Simulation summary

We ran r²SCAN on Cl2 Cu1 (#14) and found that its density of states N(E) averaged over approximately EF ± 0.2 eV is 0.713 states/eV per atom.

We ran r²SCAN on Al3 Sn1 (#223) (on the lattice of Zr3Sn) (remark: doubtful) and found that its density of states N(E) averaged over approximately EF ± 0.2 eV is 0.580 states/eV per atom.

We ran DFT-LDA on Cu1 Fe1 Se1 Te1 (#25) (on the lattice of MnFeSeTe) and found that its density of states N(E) averaged over approximately EF ± 0.2 eV is 0.732 states/eV per atom, its Fermi-surface average of vF is 2.825 10⁵ m/s, its spin polarization ratio near the Fermi energy is -5.23 % and its largest atomic spin magnetic moment is 2.136 μ_B.

We ran revTPSS on Al2 Nb1 Pt4 Ti1 (#123) and found that its density of states N(E) averaged over approximately EF ± 0.2 eV is 0.848 states/eV per atom.

We ran LAK on ordered CoSi₀.₅Ge₀.₅ (#26) (-0.8% uniaxial strain along [100]) and found that its density of states N(E) averaged over approximately EF ± 0.2 eV is 0.581 states/eV per atom.

When C2 Nb1 Pb2 Sn1 (#44) (at 3 GPa) is calculated with GGA-PBEsol, the density of states N(E) averaged over approximately EF ± 0.2 eV is 0.680 states/eV per atom.

When In1 N4 Ti3 (#221) is calculated with GGA-PBEsol, the density of states N(E) averaged over approximately EF ± 0.2 eV is 0.484 states/eV per atom.

We ran RPBE on half-Heusler ErNiSb (F-43m) (-2.25% biaxial strain in the (001) plane) (remark: doubtful) and found that its density of states N(E) averaged over approximately EF ± 0.2 eV is 1.848 states/eV per atom and its spin polarization ratio near the Fermi energy is -92.86 %.

We ran vdW-DF-C09 on Bi2 O6 Ru1 V1 (#123) (at 12 GPa) and found that its density of states N(E) averaged over approximately EF ± 0.2 eV is 0.608 states/eV per atom, its spin polarization ratio near the Fermi energy is 45.88 % and its largest atomic spin magnetic moment is 0.820 μ_B.

When Mg1 Pb1 (#194) (on the lattice of PtPb) is calculated with GGA-PBEsol, the density of states N(E) averaged over approximately EF ± 0.2 eV is 0.427 states/eV per atom, the Fermi-surface average of vF is 8.686 10⁵ m/s, the orientationally averaged unscreened plasma frequency is 7.435 eV, the in-plane Drude plasma frequency is 7.343 eV, the ħω_p,c is 7.616 eV and the ρ × λ (directional average) is 9.594 10⁻¹⁶ Ω m².

When S1 Sn1 Te1 (#186) is calculated with r2SCAN+D3(BJ), the density of states N(E) averaged over approximately EF ± 0.2 eV is 0.508 states/eV per atom.

When Mo2PtAg (Pmm2) (+1% uniaxial strain along [001]) is calculated with GGA-PBE, the density of states N(E) averaged over approximately EF ± 0.2 eV is 0.627 states/eV per atom, the Fermi-surface average of vF is 3.676 10⁵ m/s, the strain energy is 1.301 meV atom⁻¹ and the σ_uniaxial (tensile > 0) is 2.654 GPa.

We ran DFT-LDA on rutile VO₂ (#136) (+1% uniaxial strain along [001]) and found that its density of states N(E) averaged over approximately EF ± 0.2 eV is 0.615 states/eV per atom, its spin polarization ratio near the Fermi energy is 49.73 %, its largest atomic spin magnetic moment is 0.808 μ_B, its strain energy is 0.330 meV atom⁻¹ and its σ_uniaxial (tensile > 0) is 2.717 GPa.

We ran SCAN on Al1 As2 Au1 Pb1 (#47) and found that its density of states N(E) averaged over approximately EF ± 0.2 eV is 0.324 states/eV per atom.

When Ni2GeSi (Pmc21) (+4.5% shear strain between [010] and [001]) is calculated with GGA-PBE, the density of states N(E) averaged over approximately EF ± 0.2 eV is 0.308 states/eV per atom, the strain energy is 9.403 meV atom⁻¹ and the τ is 5.131 GPa.

We ran r²SCAN on tetragonal SrRuO₃ (#140) and found that its density of states N(E) averaged over approximately EF ± 0.2 eV is 0.250 states/eV per atom, its spin polarization ratio near the Fermi energy is -85.84 % and its largest atomic spin magnetic moment is 1.431 μ_B. When SrRuO3 (Pnma) is measured, the ordered moment is 1.4 μB (for Ru, neutron powder diffraction).